First-principles data

- Cs$_2$F$_6$Ir (P-3m1): HSE06 hybrid DFT calculated band gap 2.2 eV
- AgEu$_2$Si$_3$ (Fddd): r2SCAN meta-GGA mean atomic volume 22 Å³ per atom; vs experiment: volume 22.85 Å³/atom (diffraction)
- InMgSrZn$_2$ (Imm2): r2SCAN meta-GGA optical dielectric constant (real part, 633 nm) -3.8, imaginary relative permittivity (2nk) at 633 nm 18
- YGeF7 (P21/c): r2SCAN meta-GGA EFG tensor eigenvalue V$_{zz}$ for Y -5.61 ×10²¹ V/m², EFG asymmetry (Y) 0.37, EFG tensor eigenvalue V$_{zz}$ for Ge -0.91 ×10²¹ V/m², EFG asymmetry (Ge) 0.16, magnitude of the Ge quadrupole coupling constant 4.29 MHz, position of the highest-frequency peak in the germanium NQR spectrum 0.714 MHz
- BeKMnS$_3$ (Cmcm): r2SCAN meta-GGA electron DOS effective mass 5.8 m₀, effective density of states in the conduction band at 300 K 3.5e+20 cm^-3, splitting between the lowest CB and the next like-spin CB 0.00 eV, m$_h$ 1.4 m₀, effective hole mass for density of states calculations 4.9 m₀, valence-band effective DOS at 300 K 2.7e+20 cm^-3
- Ca$_6$Ga$_2$Ge (Immm): r2SCAN meta-GGA calculated band gap 0.0 eV
- Cl$_8$Fe$_2$Rb (C2/m): r²SCAN+U+rVV10 Rb 4p orbital occupancy per atom 6.0, DOS-weighted average of E − E$_F$ over occupied Rb 4p states -8.64 eV, Fe 3d orbital occupancy per atom 5.8, DOS-weighted average of E − E$_F$ over occupied Fe 3d states -5.33 eV, Cl 3p orbital occupancy per atom 5.5, DOS-weighted average of E − E$_F$ over occupied Cl 3p states -1.56 eV
- Rh2Ir3S8 (C2/m): r2SCAN meta-GGA mean Bader charge on rhodium atoms 0.56 e, mean Bader charge on iridium atoms 0.62 e, mean Bader charge on sulfur atoms -0.37 e
- EuFeH$_6$K (F-43m): HSE06 hybrid DFT calculated E$_g$ (direct) 2.26 eV
- LaIrZnGe2 (I-4m2): r2SCAN meta-GGA small-sphere absorption in water over the 400–700 nm range 16 μm²/μm³, small-sphere absorption in water over the 700–1350 nm range 5.4 μm²/μm³
- B$_4$CeO$_{12}$V$_3$ (R32): r²SCAN+U E$_{hull}$ 19 meV/atom, D$_{calc}$ 4.27 g cm⁻³
- CaOSZn (Cmc2$_1$): r2SCAN meta-GGA dE_g/dP 55.5 meV/GPa, calculated bandgap volume deformation potential α$_V$ -4.30 eV, calculated V(∂E$_g$^dir/∂V) -4.30 eV, bulk modulus of elasticity 77.5 GPa
- Ga$_9$Ni$_2$Sc$_3$ (Immm): r2SCAN meta-GGA imaginary dielectric function ε$_2$ (interband only) at 3 eV 18, imaginary dielectric function ε$_2$ (interband only) at 5 eV 11
- Ti3MoIr2 (Cmmm): r2SCAN meta-GGA Ti 3d contribution to N(E$_F$) in states per eV per Ti atom 0.33, Mo 4d contribution to N(E$_F$) in states per eV per Mo atom 0.30, Ir 5d contribution to N(E$_F$) in states per eV per Ir atom 0.28
- AgGa$_2$ (P-3m1): r2SCAN meta-GGA width of the photon-energy range with hyperbolic dispersion 0.00 eV, mean imaginary part of the interband dielectric function from 800 to 2500 nm 58
- Au$_2$PdTi$_2$ (C2/m): r2SCAN meta-GGA mean Bader charge on titanium atoms 1.45 e, mean Bader charge on palladium atoms -0.75 e, mean Bader charge on gold atoms -1.08 e